Calculated properties

According to HSE06@PBE, orthorhombic GeSi3O8 (space group No. 71) (-0.75% biaxial strain in the (001) plane) has a computed smallest direct gap of 6.030 eV.
At the r2SCAN level, orthorhombic GaBiS2Te (space group No. 44) shows a computed smallest direct gap of 1.526 eV.
According to PBEsol, Ga2Al2GeO8 (space group C2/m) (+0.5% uniaxial strain along [010]) has a computed smallest direct gap of 3.002 eV.
According to GW (G0W0 from LDA), cubic BaZrO3 (space group Pm-3m) (on the lattice of SrZrO3) has a computed smallest direct gap of 5.139 eV. In the lab, unstrained BaZrO3 (cubic perovskite, Pm-3m) shows a smallest direct gap of 4.89 eV (UV-visible transmittance).
At the PBEsol level, α-quartz GeO2 (space group P3221) shows a computed smallest direct gap of 3.452 eV. When it is measured, the band gap is 6.6 eV (hexagonal, quartz type).
At the PBEsol level, rhombohedral Al3GaPAs3 (space group No. 160) (+1% biaxial strain in the (0001) plane) shows a computed smallest direct gap of 1.235 eV.
At the r2SCAN+D3(BJ) level, rhombohedral GaInSe2 (space group No. 160) (+1% biaxial strain in the (0001) plane) shows a computed smallest direct gap of 0.563 eV.
According to PBEsol, tetragonal SnPbCs2Br6 (space group No. 83) (on the lattice of Cs2PbSnI6) has a computed smallest direct gap of 1.325 eV.
According to HSE06, rock-salt zinc(II) oxide has a computed smallest direct gap of 3.480 eV. When ZnO (P63mc) is measured, the band gap is 3.3 eV (298 K).
According to SCAN, B1 scandium mononitride (-2.25% biaxial strain in the (001) plane, other dimensions held) has a computed smallest direct gap of 1.136 eV. Measurements on unstrained ScN (rock-salt, Fm-3m) find a smallest direct gap of 2.1 eV.
According to GW (G0W0 from PBE), orthorhombic TiZrHf2O8 (space group No. 25) has a computed smallest direct gap of 3.990 eV.
According to PBE+D3, otavite (cadmium(II) carbonate) (-2.4% biaxial strain in the (10-10) plane) has a computed smallest direct gap of 3.813 eV.
At the rSCAN level, trigonal GaInCu2O4 (space group No. 164) shows a computed smallest direct gap of 1.489 eV.
At the GW (G0W0 from PBE) level, diamond (carbon) (-1.5% biaxial strain in the (001) plane) shows a computed smallest direct gap of 7.311 eV. As measured, unstrained C (diamond, Fd-3m) has a smallest direct gap of 7.02 eV (single crystal, 295 K, type IIb, optical).
According to GW (G0W0 from PBE), BP (space group F-43m) (on the lattice of BAs) has a computed smallest direct gap of 4.101 eV. In the lab, BP (F-43m) shows a smallest direct gap of 4.25 eV (film, photo- and electroreflectance).
At the PBE level, PbB2GeO6 (space group R-3) (on the lattice of PbB2SiO6) shows a computed smallest direct gap of 4.375 eV.
At the PBEsol+U level, trigonal Pb3Hg3Sb2WO14 (space group No. 150) shows a computed smallest direct gap of 1.698 eV.
At the B3LYP level, tetragonal SnCSi6 (space group No. 111) (+2.25% uniaxial strain along [001], other dimensions held) (remark: doubtful: the k-points may have missed a band edge, or a crossing of bands) shows a computed smallest direct gap of 0.740 eV.
According to PBE0, orthorhombic Ti3ZrO8 (space group No. 65) (+4.5% shear strain between [100] and [010]) has a computed smallest direct gap of 4.570 eV.
According to PBE0, orthorhombic RuAsP (space group No. 31) has a computed smallest direct gap of 2.270 eV.
According to mBJ, monoclinic Y2LiNaSe4 (space group No. 8) has a computed smallest direct gap of 2.141 eV.
According to PBE, H-lanthanum orthoborate (-2% uniaxial strain along [001]) has a computed smallest direct gap of 4.311 eV.
At the r2SCAN+rVV10 level, Pb3HfZrTiO9 (space group P3m1) shows a computed smallest direct gap of 3.250 eV.
At the LDA level, orthorhombic scandium orthotantalate (space group No. 36) (+1.2% uniaxial strain along [100]) shows a computed smallest direct gap of 3.564 eV.